formula & space group & case & experiment & method & remark & highest Γ-point phonon frequency [cm⁻¹] \\
\hline
WNi2Al & Fm-3m & at 12 GPa & - & PET-OMAD-S (machine-learned potential) & without LO-TO splitting & 334 \\
tetragonal Ge1 Si1 & I-4m2 & - & Si0.5Ge0.5 (diamond-type random alloy, Fd-3m): highest zone-centre phonon 490 cm⁻¹ (film, 300 K, Raman scattering) & MACE-MPA-0 (machine-learned potential) & without LO-TO splitting & 412 \\
rhombohedral Ge1 N2 Zn1 & R3m & ε$_{biax}$ = +1.6% in the (0001) plane & unstrained Ge1 N2 Zn1 (Pna21): highest zone-centre phonon 785.9 cm⁻¹ (single crystal, polarized micro-Raman) & PET-MAD-S 1.6 (machine-learned potential) & without LO-TO splitting & 789 \\
tetragonal Ba1 Mg1 O6 Sn2 & P4/mmm & - & - & MACE-MPA-0 (machine-learned potential) & without LO-TO splitting & 762 \\
rock-salt VN & Fm-3m & - & - & PBEsol & without LO-TO splitting & 391 \\
rhombohedral Ag4 Cu2 Ga1 Si1 & R-3m & - & - & SevenNet-l3i5 (machine-learned potential) & without LO-TO splitting & 193 \\
tetragonal C1 Ge2 O2 & I-4m2 & - & - & PBE+D3(BJ) & without LO-TO splitting & 775 \\
rhombohedral C3 Ge2 Pb5 & R3m & - & - & PET-OMat-S (machine-learned potential) & without LO-TO splitting & 495 \\
trigonal N6 Nb3 Ta2 V1 & P3m1 & - & - & PET-MAD-S 1.6 (machine-learned potential) & without LO-TO splitting & 804 \\
rutile RuO$_2$ & - & uniaxial [001] strain of -0.5% & unstrained RuO2 (rutile, P42/mnm): highest zone-centre phonon 716 cm⁻¹ (single crystal, B2g, highest of Raman-active modes only, Raman scattering) & GFN1-xTB (tight binding) & without LO-TO splitting & 530 \\
alpha-Bi$_2$Se$_3$ & - & - & highest zone-centre phonon 178.2 cm⁻¹ (rhombohedral tetradymite, single crystal, 10 K, Raman scattering) & PBE+D4 & without LO-TO splitting & 181 \\
tetragonal As3 Ga2 Tl1 & I-4m2 & - & - & PET-OMat-S (machine-learned potential) & without LO-TO splitting & 237 \\
tetragonal O6 Sc2 Si1 Zn1 & I4/m & - & - & r²SCAN+D3(BJ) & without LO-TO splitting & 920 \\
monoclinic Ga1 Se1 & C2/m & - & Ga1 Se1 (ε, P-6m2): highest zone-centre phonon 308 cm⁻¹ (298 K, A1' mode, Raman) & SevenNet-0+D3(BJ) (machine-learned potential) & without LO-TO splitting & 288 \\
AuReO4 & I41/a & - & - & SevenNet-l3i5 (machine-learned potential) & without LO-TO splitting & 898 \\
B2 ScAl & Pm-3m & - & - & r2SCAN & without LO-TO splitting & 297 \\
In2 S1 Se1 & - & nanosheet, +4% in-plane uniaxial strain perpendicular to the shortest lattice vector, other dimensions fixed & - & MACE-MPA-0 (machine-learned potential) & without LO-TO splitting & 257 \\
hexagonal Al2 N3 Sc1 & P6$_3$mc & under +2.25% shear between [1-100] and [11-20] & - & r2SCAN & without LO-TO splitting & 840 \\
trigonal Hg4 S3 Se1 & P3m1 & - & - & Stillinger-Weber (force field) & without LO-TO splitting & 345 \\
hcp Sc & P6$_3$/mmc & - & highest zone-centre phonon 230.5 cm⁻¹ (inelastic neutron scattering) & PBE & without LO-TO splitting & 227 \\
half-Heusler HfNiSi & - & ε$_{biax}$ = +3% in the (001) plane & - & PBEsol & without LO-TO splitting & 325 \\
AlBN2 & Pmc21 & +3% uniaxial strain along [100], other dimensions held & - & PBEsol & without LO-TO splitting & 997 \\
cubic C5 Si3 & P-43m & - & - & r2SCAN & without LO-TO splitting & 916 \\
cubic Si1 Zr1 & Fm-3m & - & - & PW91 & without LO-TO splitting & 350 \\